TiMo₃Ge₈ [Pm], -2% uniaxial deformation along [100] | DFT-PBEsol | mean atomic volume 15.5 A^3/atom
CoPtNi₂ [Pmmm] | DFT-PBEsol | mean atomic volume 11.7 A^3/atom
Sn₃Si₃N₈ [R3] | PET-OMAD-S (machine-learned potential) | mean atomic volume 12.2 A^3/atom
In4SnSiO10 [Amm2] | DFT (LDA) | mean atomic volume 13.0 A^3/atom
gamma-CuI [F-43m], -2.25% equibiaxial strain in (111) | GFN1-xTB (tight binding) | mean atomic volume 28.9 A^3/atom [observed: unstrained CuI (F-43m): volume = 27.74 Å³/atom (diffraction)]
VSnSe2S2 [P3m1] | PBE+D3(BJ) | mean atomic volume 21.1 A^3/atom
Ga2Al3Sb5 [Imm2] | DFT-r2SCAN | mean atomic volume 29.3 A^3/atom
BaCu₂PCl [I4mm] | DFT-PBE | mean atomic volume 24.8 A^3/atom
Cs₂AgYF₆ [P4/mmm], P4/mmm ordered phase, 33% dissimilar pairs | PET-OMAD-S (machine-learned potential) | mean atomic volume 20.2 A^3/atom
GaAlAs₂ [P4/mmm] | r2SCAN+rVV10 | mean atomic volume 18.4 A^3/atom
TaNbC₂ [Pmm2] | DFT-PBE | mean atomic volume 11.6 A^3/atom
Li₂MgSi₂O₆ [R-3], external pressure of 9 GPa | rigid-ion Morse (force field) | mean atomic volume 8.7 A^3/atom
CdTe [I4/mmm] | DFT (LDA) | mean atomic volume 25.9 A^3/atom [observed: CdTe (F-43m): volume = 34.01 Å³/atom (diffraction)]
Eu4PdGa12 [Im-3m] | PBE+U | mean atomic volume 20.9 A^3/atom
CsKAgSbCl6 [P4/nmm] | PET-MAD-S 1.6 (machine-learned potential) | mean atomic volume 30.1 A^3/atom
RbNaGeAs₂ [Ima2] | DFT-PBE | mean atomic volume 33.1 A^3/atom
Ca3CdO4 [Cmmm], -1.5% uniaxial strain along [100] | DFT-r2SCAN | mean atomic volume 13.6 A^3/atom
fluorite-type CoSi2 [Fm-3m], +0.8% biaxial strain in the (110) plane | PET-MAD-S 1.6 (machine-learned potential) | mean atomic volume 12.6 A^3/atom [observed: unstrained CoSi2 (Fm-3m): volume = 12.87 Å³/atom (diffraction)]
beta-Si₃N₄ [P6₃/m], initial structure: P63 | DFT-PBE | mean atomic volume 10.6 A^3/atom [observed: volume = 10.40 Å³/atom (295 K, diffraction)]
Fe5Co3 [Im-3m], +0.8% biaxial strain in the (001) plane | DFT-PBEsol | mean atomic volume 11.1 A^3/atom
Sn₂SeTe [R-3m] | DFT-PBEsol | mean atomic volume 28.6 A^3/atom
Hf₂TiTaN₄ [P2/m] | MACE-MPA-0 (machine-learned potential) | mean atomic volume 10.9 A^3/atom
TiSi₂O₆ [C222], +1% equibiaxial strain in (001) | PET-OMat-S+D3(BJ) (machine-learned potential) | mean atomic volume 15.9 A^3/atom
NaCoCl3 [Cmcm], +1.6% biaxial strain in the (001) plane | DFT-PBE | mean atomic volume 20.5 A^3/atom
spinel Cd₂SnO₄ | SevenNet-l3i5 (machine-learned potential) | mean atomic volume 14.5 A^3/atom [observed: Cd2SnO4 (Pbam): volume = 12.51 Å³/atom (diffraction)]
CoSO4 [Cmcm], at 4.5 GPa | PET-OMat-S (machine-learned potential) | mean atomic volume 10.9 A^3/atom [observed: CoSO4 (Pnma) at ambient pressure: volume = 11.45 Å³/atom (diffraction)]
Ge9Si7 [Pm], +2.4% biaxial strain in the (100) plane | GFN1-xTB (tight binding) | mean atomic volume 23.9 A^3/atom
t-HfO₂, -0.75% equibiaxial strain in (001) | DFT-PBE | mean atomic volume 11.1 A^3/atom [observed: unstrained HfO2 (P21/c): volume = 11.53 Å³/atom (diffraction)]
HfZrVN₃ [Imm2] | SevenNet-l3i5 (machine-learned potential) | mean atomic volume 11.0 A^3/atom
tetragonal BaTiO3 [P4mm] | DFT-PBEsol | mean atomic volume 12.7 A^3/atom [observed: volume = 12.86 Å³/atom (diffraction)]
InAlNSb [P3m1] | PET-OMAD-S (machine-learned potential) | mean atomic volume 21.4 A^3/atom
Tb₃Cr₁₁C₄ [Cmmm] | DFT-PBE | mean atomic volume 12.6 A^3/atom